Simulation summary

formula; symmetry; system; theory; atomic volume [A^3/atom]; expt.
MoSi2O7; No. 5; -; r²SCAN; 15.6; -
Ti2Sn; No. 194; -; r²SCAN; 18.2; volume = 17.81 Å³/atom (diffraction)
ZnBeCl4; No. 82; -; r²SCAN; 23.4; -
BiPdTe; No. 156; -; r2SCAN+rVV10; 25.5; -
Os2CuBe7Si2; No. 160; -; r²SCAN; 9.4; -
(NO2)AgF4; No. 2; -; r2SCAN+rVV10; 12.5; -
Hf6RuSb2; No. 189; -; r²SCAN; 21.0; -
thorium monotelluride; No. 194; -; r2SCAN+rVV10; 30.8; ThTe (Pm-3m): volume = 28.02 Å³/atom (diffraction)
Cs2PdTe2; No. 71; -; GGA-PBEsol; 37.0; -
half-Heusler TiFeSb; -; -; GGA-PBE; 17.7; -
PbZrO3; Pbam; -; r²SCAN; 14.4; volume = 14.27 Å³/atom (100 K, diffraction)
Li2Mg2In; No. 87; -; r²SCAN; 19.6; -
strontium diazenide; No. 139; -; rev-vdW-DF2; 15.0; -
Na2VO2N; No. 20; -; r2SCAN+rVV10; 14.0; -
CaRh6BeSi3; No. 187; -; r²SCAN; 14.0; -
LiNbO3-type magnesium titanate; -; -; r²SCAN; 10.2; MgTiO3 (R-3): volume = 10.26 Å³/atom (diffraction)
PdSiTe; No. 29; -; r2SCAN+rVV10; 20.0; -
La4Pt3; No. 167; spin polarization neglected; r²SCAN; 27.9; -
Lu3Al2F15; No. 2; -; r²SCAN; 14.5; -
lanthanum pentaphosphide; No. 11; -; r²SCAN; 22.1; -
KFeSe2; C2/m; -; r²SCAN; 28.8; -
CaPd2In; No. 225; -; GGA-PBE; 19.6; -
ThCuAsO; P4/nmm; -; r²SCAN; 16.6; -
AgTiO(AsO4); No. 14; -; r²SCAN; 12.5; -
Nb4CoBe; No. 5; -; r²SCAN; 15.1; -
AuIn; P63/mmc; -; r²SCAN; 22.4; -
MgPtSn; No. 216; -; GGA-PBE; 21.4; -
KTa3S6; No. 155; -; r2SCAN+rVV10; 23.5; -
Na3TlF6; No. 146; -; r2SCAN+rVV10; 14.0; -
SrSnGeSe4; No. 4; -; r2SCAN+rVV10; 28.7; -
Lu3ThSn2C2; No. 156; -; GGA-PBEsol; 20.9; -
potassium tungstate; No. 12; -; r2SCAN+rVV10; 17.8; volume = 18.36 Å³/atom (diffraction)